1. tetragonal Ag2CuAl (space group No. 99): PBEsol volume 14.8 Å³/atom
2. Nb2PtAu (space group I4/mmm): PBEsol formation energy -0.39 eV/atom
3. SrAgZn2Al (space group Imm2): MACE-MPA-0 (machine-learned potential) (remark: without LO-TO splitting) highest zone-center phonon frequency 209 cm-1
4. β-CdP2 (space group No. 96): HSE06 computed band gap 2.15 eV; vs measured: band gap 2.02 eV (single crystal, 293 K)
5. tetragonal Lu10CuAu (space group No. 139): r²SCAN (remark: without LO-TO splitting) highest zone-center phonon frequency 118 cm-1
6. tetragonal WZrTa2Ge2 (space group No. 107), at the lattice parameters of HfZrTa2Ge2: r²SCAN mean distance to the nearest neighbour 2.742 Å, mean distance from the W site to its 5 nearest neighbours 2.789 Å
7. monoclinic Nb10SnPb (space group No. 12): BEEF-vdW volume 18.9 Å³/atom
8. orthorhombic Ga3AlPBi3 (space group No. 25), at the lattice parameters of Ga3AlPSb3: PET-OMAD-S (machine-learned potential) (remark: without LO-TO splitting) highest zone-center phonon frequency 402 cm-1